Simulation summary

Task: estimate the HSE06 result for orthorhombic W2BiEuO9 (Pnma) (geometry: r2SCAN).
Answer: computed energy gap 2.78 eV

Q: What does PBE give for rock-salt RbI (Fm-3m)?
A: The high-frequency relative permittivity is 2.71.
When RbI (Fm-3m) is measured, the electronic permittivity is 2.59 (rocksalt, long-wavelength electronic).

Q: What does HSE06 give for DyVO4 (I41/amd) (remark: 4f levels left out)?
A: The computed energy gap is 4.59 eV.
Experimentally, it has an optical gap of 3.72 eV (roughly, at an unstated temperature, by diffuse reflectance, on a polycrystal).

Task: estimate the HSE06+D3 result for tetragonal Pb2Pd (I4/mcm).
Answer: formation energy per atom -0.32 eV atom⁻¹

Task: estimate the optB88-vdW result for fcc Ir (Fm-3m).
Answer: lattice parameter a 3.880 Å
Experimentally, it has a = 3.83 Å.

Q: What does SCAN give for Rh2O3 (R-3c)?
A: The computed energy gap is 1.24 eV.
Measurements on Rh2O3 (R-3c) find a band gap of 1.4 eV (I).

Task: estimate the r2SCAN0 result for cubic YIG (Ia-3d).
Answer: shear modulus (isotropic average) 84.2 GPa, E (polycrystalline average) 218 GPa, ν_iso 0.294, second-order elastic constant C11 290 GPa, second-order elastic constant C12 119 GPa and second-order elastic constant C13 119 GPa
Experimentally, Y3Fe5O12 (Ia-3d) has a shear modulus of 78 GPa, a Young's modulus of 200.6 GPa (garnet, 298 K, Hill average of single-crystal stiffnesses), a Poisson's ratio of 0.292 (garnet, 296 K, Hill average of single-crystal stiffnesses), a C11 of 269 GPa (garnet, single crystal, 298 K) and a C12 of 110.6 GPa (garnet, 298 K).

Task: estimate the r2SCAN+rVV10 result for TbScO3 (Pnma) (remark: 4f levels left out).
Answer: computed smallest direct gap 5.08 eV
Experimentally, TbScO3 (Pnma) has a band gap of 5.61 eV (film, ellipsometry).

Task: estimate the BEEF-vdW result for BaSnS2 (P21/c).
Answer: formation energy per atom -1.40 eV atom⁻¹

Q: What does MS2 give for PdTe2 (P-3m1)?
A: The volume per atom is 23.7 A^3/atom.
When it is measured, the volume is 23.90 Å³/atom (113 K, diffraction).

Q: What does r2SCAN0 give for Rb2AgVS4 (Fddd)?
A: The lattice parameter a is 5.858 Å, the lattice parameter b is 13.461 Å and the cell length c is 23.213 Å.
Experimentally, it has a = 5.82, b = 13.359, c = 23.184 Å (diffraction, on the paper's own axes).

Q: What does B3LYP give for cubic Cr2Ca3Si3O12 (Ia-3d) (remark: in its own antiferromagnetic order)?
A: The net spin moment is 0.00 Bohr magnetons per atom.

Task: estimate the r2SCAN+D3 result for BaMnF4 (Cmc21).
Answer: spin moment of manganese 4.16 μ_B
When it is measured, the ordered moment is 4.8 μB (for Mn, neutron diffraction).

Task: estimate the RPBE result for monoclinic chromium(III) chloride.
Answer: volume per atom 29.8 A^3/atom
Experimentally, CrCl3 (P3212) has a volume of 22.60 Å³/atom (diffraction).

Q: What does vdW-DF-cx give for cubic lead fluoride (Fm-3m)?
A: The lattice parameter a is 5.924 Å.
In the lab, PbF2 (Fm-3m) shows a = 5.927 Å (β, fluorite type).

Q: What does HISS give for PbCu2O2 (C2/c) (on the r2SCAN structure)?
A: The computed smallest direct gap is 2.24 eV.
Measurements on it find a band gap of 1.7 eV (powder, optical measurement).

Task: estimate the PBEsol result for fcc calcium.
Answer: net spin moment 0.00 Bohr magnetons per atom

Q: What does optB86b-vdW give for MgCr2O4 (Cmcm)?
A: The computed energy gap is 1.47 eV.
Experimentally, MgCr2O4 (Fd-3m) has a band gap of 3.47 eV (nanostructure, UV-vis absorbance).

Task: estimate the rVV10 result for powellite (calcium molybdate).
Answer: volume per atom 13.2 A^3/atom
Measurements on it find a volume of 12.99 Å³/atom (298 K, diffraction).

Q: What does vdW-DF2 give for PbO-type iron telluride?
A: The volume per atom is 26.9 A^3/atom.
Measurements on FeTe (P63/mmc) find a volume of 17.67 Å³/atom (diffraction).

Task: estimate the vdW-DF2 result for orthorhombic CuLa3O2S3 (Pnma).
Answer: lattice parameter a 14.473 Å, lattice parameter b 4.043 Å and cell length c 12.933 Å
In the lab, it shows a = 14.032, b = 3.934, c = 12.521 Å (diffraction, on the paper's own axes).

Q: What does rev-vdW-DF2 give for CeOs4P12 (Im-3)?
A: The volume per atom is 15.7 A^3/atom.

Task: estimate the r2SCANh result for AuIn2 (Fm-3m).
Answer: Debye temperature T_D 174 K
In the lab, it shows a Debye temperature of 187 K (CaF2 type, calorimetric, extrapolated to 0 K).

Task: estimate the r2SCANh result for orthorhombic InSmBa2Se5 (Cmc2_1) (geometry: r2SCAN-rVV10) (remark: 4f levels left out).
Answer: computed energy gap 2.06 eV

Task: estimate the PET-OMat, harmonic, on a structure that the potential relaxed and DFT didn't result for orthorhombic Cu3BiS3 (P2_12_12_1) (remark: without LO-TO splitting).
Answer: highest Γ-point phonon frequency 334 cm^-1
Experiment gives Cu3BiS3 (P212121) a highest zone-centre phonon of 331 cm⁻¹ (film, Raman).

Q: What does HSE06+D3 give for trigonal dichromium nitride (P-31m)?
A: The computed energy gap is 0.00 eV.
Experimentally, it has a band gap of 0 eV (metallic, no gap).

Task: estimate the BEEF-vdW result for beta-sodium borohydride (P4_2/nmc).
Answer: K_0 19 GPa
In the lab, it shows a bulk modulus of 22.2 GPa (tetragonal).

Task: estimate the PBE+D3 result for hexagonal zirconium trichloride (P6_3/mcm).
Answer: lattice parameter a 6.354 Å and cell length c 6.008 Å
Experiment gives ZrCl3 (P63/mcm) a = 6.38 Å (β-TiCl3 type, X-ray diffraction).

Task: estimate the r2SCAN+D4 result for orthorhombic cesium chromate (Pnma).
Answer: volume per atom 21.0 A^3/atom
When it is measured, the volume is 20.71 Å³/atom (diffraction).

Q: What does PBEsol give for KBH4 (P42/nmc)?
A: The volume per atom is 11.7 A^3/atom.
As measured, it has a volume of 12.01 Å³/atom (diffraction).

Q: What does LAK give for wolframite-type nickel tungstate?
A: The volume per atom is 10.9 A^3/atom.
Measurements on it find a volume of 10.65 Å³/atom (diffraction).

Q: What does LAK give for rock salt lead selenide (Fm-3m)?
A: The K_0 is 46 GPa.
Experimentally, it has a bulk modulus of 54 GPa (cubic, from elastic constants).